C17H22O5S (P1), at 3 GPa
functional: rVV10
average volume per atom: 7.8 Å³ per atom
lab value: C17H22O5S (P1) at ambient pressure: volume = 9.11 Å³/atom (100 K, diffraction)

I-WCu2S4
functional: rev-vdW-DF2
average volume per atom: 21.2 Å³ per atom

GaCu2PdSc4 (R-3m), -1% biaxial strain in the (11-20) plane
functional: PET-OMAD-S (machine-learned potential)
average volume per atom: 17.0 Å³ per atom

PdCoSi2 (P2_1)
functional: GGA-PBEsol
average volume per atom: 12.2 Å³ per atom

Pd2Te (P6_3/mmc)
functional: r²SCAN
average volume per atom: 19.5 Å³ per atom

IrSF (P3m1)
functional: HSE06+D3
average volume per atom: 15.8 Å³ per atom

Cu2AgMn (R-3m)
functional: SevenNet-l3i5 (machine-learned potential)
average volume per atom: 14.2 Å³ per atom

VLiBr4 (P2/m), spins parallel
functional: rVV10
average volume per atom: 25.0 Å³ per atom